First-principles data

DFT (PBEsol) run on NaSrBO3 (C2/m) (remark: doubtful) finished: hole mass (harmonic mean over directions) = 2.633 m_e
DFT-LDA run on ordered TlCl0.6Br0.4 (C2/m) finished: hole mass (harmonic mean over directions) = 0.551 m_e
DFT (PBEsol) run on ordered SrGaTa0.5Nb0.5O5 (P-1) finished: hole mass (harmonic mean over directions) = 2.531 m_e, median energy of the optical transitions = 7.441 eV, energy of mixing from SrGaTaO5 and SrGaNbO5 in the C2/c structure = 0.111 meV/atom
TASK run on NaAgC2 (sodium silver carbide) (P4/mmm) finished: hole mass (harmonic mean over directions) = 1.035 m_e
r2SCAN meta-GGA run on ordered Zr0.5Ti0.5S2 (P2/m), sheet, 1-layer slab finished: hole mass (harmonic mean over directions) = 0.217 m_e
N12 run on ordered NaLuSe1.25S0.75 (Cm) finished: hole mass (harmonic mean over directions) = 0.444 m_e
sX-LDA run on CsTiTe2 (cesium titanium telluride) (C2/c) (remark: doubtful) finished: hole mass (harmonic mean over directions) = 0.893 m_e
DFT (PBEsol) run on ordered In1.5Ga0.5ScP3 (C222) finished: hole mass (harmonic mean over directions) = 0.538 m_e, median energy of the optical transitions = 3.492 eV
HLE17 run on ordered CsUO3Br0.5Cl0.5 (Pm) (remark: doubtful) finished: hole mass (harmonic mean over directions) = 2.556 m_e
vdW-DF2 run on SrCaSCl2 (P2/m) finished: hole mass (harmonic mean over directions) = 1.191 m_e, energy of mixing from Ca2SCl2 and Sr2SCl2 in the R-3m structure = 9.155 meV/atom
r²SCAN+D3(BJ) run on Al3In2GaSe6 (aluminum indium gallium selenide) (Cm) finished: hole mass (harmonic mean over directions) = 0.391 m_e, energy of mixing from In5GaSe6 and Al5GaSe6 in the Cm structure = -13.88 meV/atom
N12 run on LaTl5Te4 (lanthanum thallium telluride) (C2/m) finished: hole mass (harmonic mean over directions) = 0.551 m_e
DFT (PBEsol) run on In4As3PS8Se8 (C2) finished: hole mass (harmonic mean over directions) = 0.720 m_e, energy of mixing from InPS2Se2 and InAsS2Se2 in the C2 structure = 0.321 meV/atom
DFT-LDA run on β-NaS (P6_3/mmc) (remark: doubtful) finished: hole mass (harmonic mean over directions) = 0.822 m_e
DFT (PBEsol) run on Mg-Ti-Ir-Ga compound MgTiIrGa (F-43m) finished: hole mass (harmonic mean over directions) = 0.705 m_e, shear modulus (Hill average) = 60.39 GPa, Young's modulus (Hill average) = 161.0 GPa, elastic constant C11 = 189.8 GPa, elastic constant C12 = 146.2 GPa
r2SCAN meta-GGA run on NiMoO4 (nickel molybdenum oxide) (Cmcm) finished: hole mass (harmonic mean over directions) = 1.543 m_e, largest spin moment on one atom = 1.672 μB [measured: NiMoO4 (C2/m): ordered moment 1.62 μB (for Ni, 1.5 K, neutron powder diffraction)]
TASK run on NaSbS2 (C2/m) (remark: doubtful) finished: hole mass (harmonic mean over directions) = 0.937 m_e
rVV10 run on Y2ScH3I6 (Cm) finished: hole mass (harmonic mean over directions) = 1.647 m_e, shear modulus (Hill average) = 16.25 GPa, Young's modulus (Hill average) = 41.22 GPa, highest zone-centre vibration of the computed cell = 941.2 cm⁻¹, energy of mixing from ScHI2 and YHI2 in the R3m structure = 6.354 meV/atom, Poisson's ratio (Hill average) = 0.269
rVV10 run on SnS2 (R-3m) finished: hole mass (harmonic mean over directions) = 0.710 m_e
DFT (PBEsol) run on CsKSnF6 (cesium potassium tin fluoride) (P3m1) (remark: doubtful) finished: hole mass (harmonic mean over directions) = 8.403 m_e, transverse speed of sound in a polycrystal = 1.346 km/s, elastic Debye temperature = 173.5 K
HSE12 run on MnPd2O6 (manganese palladium oxide) (P-31m), sheet, 2L finished: hole mass (harmonic mean over directions) = 2.035 m_e, largest spin moment on one atom = 2.875 μB
DFT (PBEsol) run on Ra2PbTeO6 (Fm-3m) finished: hole mass (harmonic mean over directions) = 0.639 m_e, shear modulus (Hill average) = 45.88 GPa, Young's modulus (Hill average) = 120.5 GPa, elastic constant C11 = 204.0 GPa, elastic constant C12 = 59.29 GPa
DFT (PBEsol) run on NaAsS2 (C2/c) finished: hole mass (harmonic mean over directions) = 1.218 m_e, shear modulus (Hill average) = 15.58 GPa, Young's modulus (Hill average) = 39.13 GPa, Poisson's ratio (Hill average) = 0.256, longitudinal speed of sound in a polycrystal = 3.913 km/s
BEEF-vdW run on ordered In0.5Ga0.5S (C2/m) finished: hole mass (harmonic mean over directions) = 0.519 m_e, shear modulus (Hill average) = 12.05 GPa, Young's modulus (Hill average) = 30.82 GPa, highest zone-centre vibration of the computed cell = 325.6 cm⁻¹, energy of mixing from GaS and InS in the R-3m structure = 16.03 meV/atom, Poisson's ratio (Hill average) = 0.279
PBEsol+D3(BJ) run on SrSnF6 (strontium tin fluoride) (Fm-3m) (remark: doubtful) finished: hole mass (harmonic mean over directions) = 5.774 m_e
rev-vdW-DF2 run on GeHfO3 (R3m) finished: hole mass (harmonic mean over directions) = 1.485 m_e
DFT-LDA run on Ge2Bi3SbTe8 (Cm) finished: hole mass (harmonic mean over directions) = 0.329 m_e
DFT-LDA run on TaOsSb (tantalum osmium antimonide) (F-43m) finished: hole mass (harmonic mean over directions) = 0.537 m_e
r²SCAN+rVV10 run on InGaB2As4 (P1) finished: hole mass (harmonic mean over directions) = 0.159 m_e
HSE06 hybrid DFT run on MgCu2SiSe3Te (Cm) finished: hole mass (harmonic mean over directions) = 0.425 m_e
rVV10 run on MgI2 (magnesium iodide) (P3m1), sheet, 2L finished: hole mass (harmonic mean over directions) = 0.779 m_e
DFT (PBEsol) run on HfGeO4 (P2_12_12) finished: hole mass (harmonic mean over directions) = 1.513 m_e, shear modulus (Hill average) = 80.98 GPa, Young's modulus (Hill average) = 215.5 GPa, Poisson's ratio (Hill average) = 0.331, longitudinal speed of sound in a polycrystal = 6.244 km/s